wurtzite CdS (-0.5% uniaxial strain along [1-100]) was studied in DFT (r2SCAN), where its lattice constant a equals 4.155 Å, its lattice constant c equals 6.781 Å, its density equals 4.716 g/cm³, its mean distance to the nearest neighbour equals 2.545 Å, its shortest distance from S to its first shell of neighbours equals 2.545 Å and its longest distance from S to its first shell of neighbours equals 2.551 Å. Experiment gives unstrained CdS (P63mc) a = 4.136, c = 6.714 Å and a density of 4.84 g/cm³ (300 K).

tetragonal CaZnBi [I4/mmm] was studied in DFT-PBEsol, where its formation energy equals -0.40 eV per atom.

Within DFT (r2SCAN), tetragonal Pt4Zn3Al [I4/mmm] is found to have a computed band gap of 0.00 eV.

Within DFT (r2SCAN), trigonal ScAl3N4 [P3m1] (-1% biaxial strain in the (0001) plane) (remark: without LO-TO splitting) is found to have a highest zone-center phonon frequency of 835 cm⁻¹.

tetragonal Fe2Co2PtNi [P4/mmm] was studied in r2SCAN+rVV10, where its density of states within about 0.2 eV of the Fermi level equals 0.674 states/eV per atom, its spin polarisation near the Fermi level equals -63.28 % and its largest spin moment on one atom equals 3.022 μB.

Within DFT (r2SCAN), YMn2Ga2C [P4/mmm] is found to have a lattice constant a of 4.024 Å, a lattice constant c of 5.541 Å, a density of 6.482 g/cm³ and a mean distance to the nearest neighbour of 2.279 Å.

Within SG4, CdSiF6 [R-3] is found to have a mean electron effective mass of 0.61 electron masses.

tetragonal BeSiSb2 [I-42d] was studied in DFT-PBEsol, where its elastic constant C13 equals 41.50 GPa, its elastic constant C33 equals 103.1 GPa, its elastic constant C44 equals 49.96 GPa, its Poisson's ratio (Hill average) equals 0.229, its longitudinal speed of sound in a polycrystal equals 4.936 km/s and its transverse speed of sound in a polycrystal equals 2.925 km/s.

monoclinic HgPb2Cl4 [C2/m] (on the lattice of HgPb2Br4) was studied in PET-OMAD-S (machine-learned potential) (remark: without LO-TO splitting), where its highest zone-center phonon frequency equals 185 cm⁻¹.

HfPdGe [Pnma] (on the lattice of HfPdSi) was studied in DFT (r2SCAN), where its mean distance to the nearest neighbour equals 2.556 Å and its mean distance from the Ge site to its 9 nearest neighbours equals 2.651 Å.

Within DFT-PBEsol, MgHg4Se4Te [I-4m2] (+1.2% biaxial strain in the (001) plane) (remark: without LO-TO splitting) is found to have a highest zone-center phonon frequency of 271 cm⁻¹.

Within DFT-PBEsol, TiGeSi2O8 [Immm] (+1.6% biaxial strain in the (001) plane, other dimensions held) (remark: without LO-TO splitting) is found to have a highest zone-center phonon frequency of 857 cm⁻¹.